formula  symmetry  system  lab value  theory  result
ordered W0.5Mo0.5Se0.5Te1.5  -  S substitutional on Te (STe) (site 1 of 3) in a sheet, substituted fraction x = 1/18  -  DFT-r2SCAN  unit cell dimension a 3.479 Å; lattice constant b 6.022 Å; thickness d from the bottommost to the topmost atom 3.833 Å; mean dopant–neighbour distance over the 3 closest atoms 2.403 Å; relative change in area per atom -1.070 %
orthorhombic CrAsSe  Pca21  -  -  DFT-r2SCAN  unit cell dimension a 6.119 Å; lattice constant b 6.137 Å; length of lattice vector c 6.113 Å
tetragonal InAgMg2Te4  I-42m  Si substitutional on In (SiIn), substituted fraction x = 1/4  -  DFT-r2SCAN  unit cell dimension a 6.517 Å; length of lattice vector c 12.67 Å; mean dopant–neighbour distance over the 4 closest atoms 2.683 Å; change in average atomic volume -0.960 %
tetragonal ordered Mg0.2Cd0.4Hg0.4S  I-4m2  Al substitutional on Mg (AlMg), substituted fraction x = 1/5  -  DFT-r2SCAN  unit cell dimension a 4.148 Å; length of lattice vector c 29.15 Å; mean dopant–neighbour distance over the 4 closest atoms 2.284 Å; change in average atomic volume 0.129 %
orthorhombic AgAu4Ba2Si3  C222  -  -  DFT-r2SCAN  unit cell dimension a 6.521 Å; lattice constant b 6.523 Å; length of lattice vector c 10.33 Å
cubic Al16Rh7Ti6  Fm-3m  Cd substitutional on Al (CdAl) (9-fold site), substituted fraction x = 1/16  -  DFT-r2SCAN  unit cell dimension a 12.11 Å; mean dopant–neighbour distance over the 9 closest atoms 2.733 Å; change in average atomic volume 1.569 %
chalcopyrite copper gallium diselenide  -  Tl substitutional on Ga (TlGa), x_Tl = 25%  -  DFT-r2SCAN  unit cell dimension a 5.673 Å; length of lattice vector c 11.31 Å; mean dopant–neighbour distance over the 4 closest atoms 2.665 Å; change in average atomic volume 4.323 %
V3Ga2N  P4132  O substituting for N, 1 in 4  -  DFT-r2SCAN  unit cell dimension a 6.563 Å; mean dopant–neighbour distance over the 6 closest atoms 2.085 Å; change in average atomic volume 0.262 %
L21 GaCo2Ta  -  -  a = 5.923 Å (Cu2MnAl type)  DFT-PBEsol  unit cell dimension a 5.879 Å
cubic GaNiCoTi  F-43m  -  -  DFT-r2SCAN  unit cell dimension a 5.845 Å
rhombohedral rubidium tin trichloride (RbSnCl3)  R-3  -  -  DFT-r2SCAN  unit cell dimension a 8.180 Å; length of lattice vector c 19.38 Å
rhombohedral CoAuIn2Sb2  R-3m  -  -  DFT-r2SCAN  unit cell dimension a 4.467 Å; length of lattice vector c 23.29 Å; calculated density 9.027 g cm⁻³; average distance from each atom to its closest neighbor 2.643 Å; minimum nearest-neighbour distance 2.521 Å
orthorhombic ordered Sc0.625In0.375N  Pmmm  -  -  DFT-r2SCAN  unit cell dimension a 3.225 Å; lattice constant b 6.430 Å; length of lattice vector c 9.163 Å
NaCl-type gallium telluride  -  Cd substitutional on Ga (CdGa), substituted fraction x = 1/16  -  DFT-r2SCAN  unit cell dimension a 5.879 Å; mean dopant–neighbour distance over the 6 closest atoms 2.980 Å; change in average atomic volume 0.702 %
monoclinic titanium disilicide (TiSi2)  C2/c  Hf substitutional on Ti (HfTi), substituted fraction x = 1/10  -  DFT-r2SCAN  unit cell dimension a 3.542 Å; lattice constant b 13.64 Å; length of lattice vector c 3.572 Å; mean dopant–neighbour distance over the 10 closest atoms 2.718 Å; change in average atomic volume 1.570 %
monoclinic ordered MgPbS1.75Se0.25  C2/m  Be substitutional on Mg (BeMg) (next to 5 S and 1 Se), substituted fraction x = 1/8  -  DFT-r2SCAN  unit cell dimension a 26.95 Å; lattice constant b 3.944 Å; length of lattice vector c 6.853 Å; mean dopant–neighbour distance over the 6 closest atoms 2.690 Å; change in average atomic volume 1.087 %
tetragonal NbSr2O4  I4/mmm  -  -  DFT-r2SCAN  unit cell dimension a 4.021 Å; length of lattice vector c 12.64 Å
C15 Cr2Nb  Fd-3m  Ir substitutional on Cr (IrCr), substituted fraction x = 1/16  -  DFT-r2SCAN  unit cell dimension a 6.934 Å; mean dopant–neighbour distance over the 6 closest atoms 2.531 Å; change in average atomic volume 0.862 %
tetragonal MnBaPF  P4/nmm  -  a = 4.179 Å (powder)  DFT-r2SCAN  unit cell dimension a 4.255 Å; length of lattice vector c 9.460 Å; calculated density 4.697 g cm⁻³; average distance from each atom to its closest neighbor 2.587 Å; minimum nearest-neighbour distance 2.541 Å
monoclinic Y4CSeS2  P2/m  -  -  DFT-r2SCAN  unit cell dimension a 6.709 Å; lattice constant b 3.841 Å; length of lattice vector c 6.850 Å; conventional unit cell angle β 109.0 deg
cubic calcium metasilicate perovskite  -  Sr substitutional on Ca (SrCa), x_Sr = 12.5%  -  DFT-HSE06  unit cell dimension a 3.578 Å; mean dopant–neighbour distance over the 12 closest atoms 2.557 Å; change in average atomic volume 0.885 %
orthorhombic ZnMg2S2Se  Cmc21  -  -  DFT-HSE06  unit cell dimension a 12.03 Å; lattice constant b 6.987 Å; length of lattice vector c 6.541 Å; calculated density 3.107 g cm⁻³; average distance from each atom to its closest neighbor 2.409 Å; minimum nearest-neighbour distance 2.360 Å
Ba4MgAg2  P63/mmc  -  -  DFT-r2SCAN  unit cell dimension a 6.030 Å; length of lattice vector c 17.85 Å
orthorhombic ZrHf5C3N3  Amm2  -  -  DFT-r2SCAN  unit cell dimension a 4.591 Å; lattice constant b 4.591 Å; length of lattice vector c 13.81 Å
monoclinic Al3Ir2Ca2  C2/m  -  -  DFT-r2SCAN  unit cell dimension a 10.77 Å; lattice constant b 4.029 Å; length of lattice vector c 7.255 Å
hexagonal Zn6VTi  P-6m2  -  -  DFT-r2SCAN  unit cell dimension a 5.504 Å; length of lattice vector c 4.258 Å
orthorhombic LuH2O2Cl  Pnma  N substitutional on O (NO) (site 1 of 2), substituted fraction x = 1/16  -  DFT-HSE06  unit cell dimension a 12.84 Å; lattice constant b 3.514 Å; length of lattice vector c 6.249 Å; mean distance between the dopant and the closest atom 1.021 Å; change in average atomic volume 0.517 %
Hf3Ni2Zn  P4/mmm  -  -  DFT-r2SCAN  unit cell dimension a 3.182 Å; length of lattice vector c 9.681 Å; calculated density 12.17 g cm⁻³; average distance from each atom to its closest neighbor 2.742 Å; mean separation ⟨d⟩ between hafnium and its 14 closest neighbors 2.953 Å
arsenopyrite-type FeAsTe  -  -  density = 7.98 g/cm³ (arsenopyrite type, 298 K, X-ray density)  DFT-r2SCAN  unit cell dimension a 6.199 Å; lattice constant b 6.099 Å; length of lattice vector c 6.223 Å; calculated density 7.994 g cm⁻³; average distance from each atom to its closest neighbor 2.401 Å; conventional unit cell angle β 114.2 deg
HfAs  Cmcm  -  -  DFT-r2SCAN  unit cell dimension a 3.607 Å; lattice constant b 9.771 Å; length of lattice vector c 13.18 Å; calculated density 10.87 g cm⁻³; average distance from each atom to its closest neighbor 2.677 Å; minimum nearest-neighbour distance 2.611 Å
cubic AlFeCo2  Fm-3m  -  a = 5.73 Å (Heusler)  DFT-r2SCAN  unit cell dimension a 5.659 Å
tetragonal Ga2S2Te  I41md  As substitutional on Ga (AsGa), substituted fraction x = 1/12  -  DFT-HSE06  unit cell dimension a 7.158 Å; length of lattice vector c 10.70 Å; mean dopant–neighbour distance over the 4 closest atoms 2.583 Å; change in average atomic volume 3.779 %